When Nb2CS MAX phase [#194] is calculated with r2SCAN, the density is 6.919 g/cm³, the mean distance to the nearest neighbour is 2.311 Å, the lattice constant a is 3.323 Å, the lattice constant c is 11.54 Å and the mean distance from the Nb site to its 3 nearest neighbours is 2.205 Å. In experiments on Nb2CS (P63/mmc), a = 3.279, c = 11.49 Å (293 K, powder XRD).

We ran SevenNet-l3i5 (machine-learned potential) on Mn2Fe2PdNi11 [#38] (remark: without LO-TO splitting) and found that its highest zone-center phonon is 274 cm-1.

When wolframite InTaO4 [P2/c] is calculated with PBE, the lattice constant a is 4.887 Å, the lattice constant b is 5.881 Å, the lattice constant c is 5.226 Å, the density is 7.957 g/cm³, the mean distance to the nearest neighbour is 1.982 Å and the β of the conventional cell is 91.35 °. When it is measured, a = 4.826, b = 5.775, c = 5.155 Å (wolframite, powder XRD, on the paper's own axes).

When a 2D slab of cadmium dichloride (-0.8% biaxial strain in its plane) is calculated with HSE06, the calculated band gap is 5.3 eV.

We ran r2SCAN on ZnN4H8Br2 [C2/m] (+2% biaxial strain in the (001) plane, other dimensions held) and found that its mean distance to the nearest neighbour is 1.302 Å, its shortest distance from Br to its first shell of neighbours is 2.534 Å and its longest distance from Br to its first shell of neighbours is 2.534 Å.

When a sheet of InGaS2 (-0.5% biaxial strain in its plane) is calculated with PBEsol, the electron effective mass is 0.22 m_e.

We ran PBE on TiWO5 [#38] and found that its density of states within about 0.2 eV of the Fermi level is 0.078 states/eV per atom.

When NaCuHfSe3 [Pnma] (+1.2% uniaxial strain along [001]) is calculated with PET-OMat-S (machine-learned potential), the energy relative to the unstrained cell is 0.759 meV/atom and the uniaxial stress, positive in tension is 0.907 GPa.

When cubic perovskite SrCoO3 [Pm-3m] is calculated with PBE, the density of states within about 0.2 eV of the Fermi level is 0.683 states/eV per atom, the spin polarisation near the Fermi level is -73.70 % and the largest spin moment on one atom is 1.847 μB. When it is measured, the ordered moment is 2.1 μB (cubic perovskite, polycrystal, for Co, electrochemical synthesis).

We ran LDA+SOC on zinc-blende aluminium arsenide [#216] and found that its calculated smallest direct gap is 1.729 eV. Experimentally, AlAs (F-43m) has a smallest direct gap of 2.95 eV (zincblende, 300 K).

When In6PAs5 [P3m1] is calculated with MACE-MPA-0 (machine-learned potential) (remark: without LO-TO splitting), the highest zone-center phonon is 302 cm-1.

When lutetium orthotantalate [#65] is calculated with PBEsol, the lowest optical phonon at the zone centre (negative if imaginary) is -60.90 cm⁻¹ and the mean electronic relative permittivity is 4.883. In the lab, LuTaO4 (M'-type fergusonite, P2/a, P2/c) shows an electronic permittivity of 4.18 (ceramic, 300 K, infrared reflectivity fit).

When titanium monoarsenide [#194] is calculated with MACE-MPA-0 (machine-learned potential), the volume is 18 Å³/atom.

We ran MACE-MPA-0+D3(BJ) (machine-learned potential) on Ru2PtNiGe4 [Pm] (+0.8% biaxial strain in the (001) plane) and found that its volume is 15 Å³/atom.

We ran SevenNet-0 (machine-learned potential) on ordered Ga1.5Al0.5O3 [#8] (-0.75% uniaxial strain along [001]) and found that its energy relative to the unstrained cell is 0.386 meV/atom and its uniaxial stress, positive in tension is -1.561 GPa.

When Ga3P2As [#156] (+1.6% biaxial strain in the (0001) plane, other dimensions held) is calculated with GW (G0W0@PBE), the calculated band gap is 1.6 eV.

We ran LDA on TiIr3O8 [#10] and found that its shortest distance from Ti to its first shell of neighbours is 1.950 Å and its longest distance from Ti to its first shell of neighbours is 1.971 Å.

When Sr3HfTiO7 [#107] is calculated with CHGNet 0.3.0 (machine-learned potential), the volume is 14 Å³/atom.

We ran r2SCAN on LiNbS3 [#161] and found that its electron effective mass is 0.72 m_e.

We ran MACE-MPA-0+D3(BJ) (machine-learned potential) on a sheet of BiSbSTe2 (+3% biaxial strain in its plane) and found that its energy relative to the unstrained cell is 10.85 meV/atom and its mean in-plane stress, positive in tension is 1.806 N/m.

We ran LDA on Ca2SrSnF8 [#99] and found that its calculated smallest direct gap is 3.713 eV.

We ran LDA on wurtzite aluminium nitride [#186] and found that its lattice constant a is 3.094 Å, its lattice constant c is 4.954 Å, its density is 3.314 g/cm³, its mean distance to the nearest neighbour is 1.880 Å and its shortest distance from Al to another atom is 1.880 Å. Experimentally, it has a = 3.11, c = 4.98 Å (bulk) and a density of 3.26 g/cm³ (2H).

We ran MACE-MPA-0 (machine-learned potential) on NaAgNb2O6 [#146] and found that its shear modulus (Hill average) is 33.47 GPa, its Young's modulus (Hill average) is 90.76 GPa, its elastic constant C11 is 180.2 GPa, its elastic constant C12 is 84.77 GPa, its elastic constant C13 is 66.14 GPa and its elastic constant C33 is 156.2 GPa.

When a 2D slab of ordered InTe0.5Se0.5 is calculated with PW91 (remark: doubtful), the ionization potential is 5.4 eV.

We ran HSE06 on a 2D slab of TiSSe (remark: doubtful: this k-mesh is coarse for a metal) and found that its work function is 5.2 eV.

When FeNi5 [#164] (at 4 GPa) is calculated with WC, the density of states within about 0.2 eV of the Fermi level is 1.350 states/eV per atom, the spin polarisation near the Fermi level is -74.40 % and the largest spin moment on one atom is 2.587 μB.

We ran r²SCAN+rVV10 on ordered GeS0.25Te0.75 [#6] (+4.5% biaxial strain in the (010) plane) and found that its volume is 28 Å³/atom.

We ran PBE+D2 on Al2AsSb [P3m1] (remark: doubtful: it includes the strain energy of another functional's geometry) and found that its formation energy is -0.2 eV/atom.

When Ga2AlP2Sb [P3m1] is calculated with PET-MAD-S 1.6 (machine-learned potential) (remark: without LO-TO splitting), the highest zone-center phonon is 427 cm-1.

We ran PBE on Be5Fe2Al4 [#12] (+1.2% biaxial strain in the (001) plane) and found that its longest distance from Al to its first shell of neighbours is 3.001 Å and its strain normal to the (001) plane is -0.536 %.

We ran MACE-MPA-0 (machine-learned potential) on ordered In0.5Ga1.5NAs [#6] (+0.5% uniaxial strain along [010]) and found that its volume is 18 Å³/atom.

When gamma-Ge3N4 [Fd-3m] is calculated with PBE, the volume is 10 Å³/atom.